First-principles data

| Crystal | Space group | Case | Method | Volume [Å³/atom] | observed |
|---|---|---|---|---|---|
| Hf₂NbV₅S₁₂ | #1 | under biaxial strain of +2.4% in the (001) plane | DFT (PBEsol) | 19.4 | - |
| TaW₄ | #166 | under biaxial strain of +2% in the (11-20) plane | OFR2 | 16.4 | - |
| Ti₂Mo | #69 | - | DFT (PBEsol) | 16.0 | - |
| Cu₂AgZn | #123 | - | hybrid DFT (HSE06) | 13.9 | - |
| Zr₈AlGa | #83 | - | r²SCAN+SOC | 21.5 | - |
| GaS | R-3m | - | DFT-LDA | 20.8 | GaS (P63/mmc): volume = 21.57 Å³/atom (diffraction) |
| KTlIn₂Cl₄ | #10 | - | SevenNet-0 (machine-learned potential) | 33.3 | - |
| Rb4TlBr5 | I4 | - | MACE-MPA-0 (machine-learned potential) | 42.1 | - |